Crystal & Space group & Case & Theory & Remark & Result & experimental value \\
\hline
HfTiSi & F-43m & - & PET-OMat-S (machine-learned potential) & without LO-TO splitting & ω$_{max}$(Γ) 243 cm-1 & - \\
AgGaSSe & P1 & P1 order with 67% unlike pairs & RPBE & - & calculated bandgap 0.68 eV & AgGaSSe (alloy, I-42d): band gap = 2.33 eV (nanostructure, UV-vis absorption edge extrapolation) \\